Simulation summary

- In3Ga3Al2P8 (No. 156): LDA directional harmonic mean hole mass ⟨1/m_h*⟩⁻¹ 0.258 mₑ
- Hg3Bi2S2Cl8 (No. 12), -1% isotropic strain within the (001) plane: PBE+D3(BJ) cell volume per atom 26.5 A^3/atom; vs lab value: unstrained Hg3Bi2S2Cl8 (C2/m): volume = 26.40 Å³/atom (293 K, diffraction)
- TlKPb2I6 (No. 123): MACE-MPA-0 (machine-learned potential) cell volume per atom 50.9 A^3/atom
- TiF2Br2 (Cmmm), -0.8% biaxial strain in the (010) plane: MACE-MPA-0+D3(BJ) (machine-learned potential) ΔE vs. the undeformed cell 1.414 meV atom⁻¹, mean in-plane normal stress in the tension-positive convention -1.143 GPa
- InGaAs2 (No. 156): GGA-PBE mass density 5.198 g/cc, nearest-neighbor distance averaged over all atoms 2.543 Å, a 4.212 Å, unit-cell edge length c 6.954 Å, mean distance between the arsenic site and the 4 closest atoms 2.590 Å
- B2 RhAl (Pm-3m), at 10 GPa: rSCAN cell volume per atom 12.8 A^3/atom
- Ba3B2As4 (No. 19), +2% isotropic strain within the (010) plane: HSE06@PBE computed band gap 2.08 eV
- germanium selenide, sheet, -2% in-plane biaxial strain: GGA-PBE (remark: without LO-TO splitting) highest-frequency Γ mode without LO–TO splitting 223 cm^-1
- molybdenum disulphide, sheet: LDA lowest optical-branch frequency at the BZ center (negative for an imaginary mode) 290.2 cm^-1
- InAlSb2 (No. 115), +1.5% equibiaxial strain in (001), other strain components zero: GGA-PBEsol nearest-neighbor distance averaged over all atoms 2.741 Å, smallest first-neighbour distance of aluminum 2.712 Å, longest Al bond length in the first coordination shell 2.712 Å
- InGa7Se8 (P3m1), +2.4% shear strain between [1-100] and [0001]: HSE06@PBE computed lowest direct bandgap 1.515 eV
- Ti3MoAl8 (No. 44): PET-OMat-S (machine-learned potential) (remark: without LO-TO splitting) highest-frequency Γ mode without LO–TO splitting 357 cm^-1
- Al2GeSiO7 (No. 8), -1.5% isotropic strain within the (001) plane: GGA-PBEsol ΔE vs. the undeformed cell 4.533 meV atom⁻¹, mean in-plane normal stress in the tension-positive convention -4.414 GPa
- Na2Sb2Ni2O7 (No. 12): PBE+U cell volume per atom 17.9 A^3/atom
- Sc2GeHfO7 (Cm): r²SCAN mean distance between the hafnium site and the 4 closest atoms 1.955 Å
- SnGeS2 (No. 6): LDA electron effective mass m* 0.21 mₑ
- diamond-cubic Ge (Fd-3m): LDA electronic density of states near the Fermi level (within about 0.2 eV) 0.019 states/eV per atom
- Rb2KMn2F7 (No. 139): PBE+U maximum local spin moment 4.660 μ_B
- Cu3PSb (No. 25), in the Cu3PAs lattice: GGA-PBEsol nearest-neighbor distance averaged over all atoms 2.265 Å, mean distance between the antimony site and the 6 closest atoms 2.496 Å
- ZrGeSi2O8 (P2/m), -2% biaxial strain in the (100) plane: GGA-PBE cell volume per atom 9.5 A^3/atom
- rutile-type tungsten dioxide: GGA-PBE electronic density of states near the Fermi level (within about 0.2 eV) 0.280 states/eV per atom
- Sc4AlN5 (R-3m), -1% uniaxial strain along [11-20]: PET-OMat-S (machine-learned potential) cell volume per atom 10.9 A^3/atom
- CdZnF4 (No. 65): LDA computed lowest direct bandgap 2.873 eV
- GeSc4Te7 (P-3m1): rev-vdW-DF2 computed band gap 0.39 eV
- MnNiF4 (No. 65), -2.4% strain applied along the [100] axis: PBE0 computed band gap 4.89 eV
- rhodium(III) oxide (No. 167), +1% isotropic strain within the (0001) plane: GGA-PBE directional harmonic mean hole mass ⟨1/m_h*⟩⁻¹ 2.067 mₑ, ΔE vs. the undeformed cell 2.054 meV atom⁻¹, mean in-plane normal stress in the tension-positive convention 3.052 GPa
- Ta3Mo5 (No. 47), +1.5% isotropic strain within the (010) plane: BLYP electronic density of states near the Fermi level (within about 0.2 eV) 0.573 states/eV per atom
- rutile-type zirconium dioxide (No. 136): HSE06 computed lowest direct bandgap 5.228 eV; vs lab value: ZrO2 (monoclinic, P21/c): smallest direct gap = 5.3 eV (electron energy loss spectroscopy)
- pyrochlore lutetium hafnate: GGA-PBE (remark: doubtful) directional harmonic mean hole mass ⟨1/m_h*⟩⁻¹ 1.181 mₑ
- TiSn3O8 (No. 65): GGA-PBEsol lowest optical-branch frequency at the BZ center (negative for an imaginary mode) 116.2 cm^-1, direction-averaged optical dielectric constant 5.154
- LaLuAl2O6 (Imm2): MACE-MPA-0 (machine-learned potential) lowest optical-branch frequency at the BZ center (negative for an imaginary mode) -53.31 cm^-1
- Co3In2Te2 (No. 166): PET-OMat-S (machine-learned potential) cell volume per atom 19.2 A^3/atom